SnSiS2Se2 (C2) was studied in GGA-PBEsol, where its calculated largest energy gap near the Fermi level equals 1.593 eV and its calculated occupied-unoccupied gap equals 1.593 eV.
Experimentally, undoped SiO2 (P42/mnm) has an optical gap of 8.75 eV (single crystal, 290 K, optical absorption threshold). Within DFT-LDA, a boron substitutional on silicon in stishovite (SiO<sub>2</sub>) (P4<sub>2</sub>/mnm, No. 136) (substituted fraction x = 1/8) is found to have a calculated largest energy gap near the Fermi level of 4.916 eV and a calculated occupied-unoccupied gap of 0.000 eV.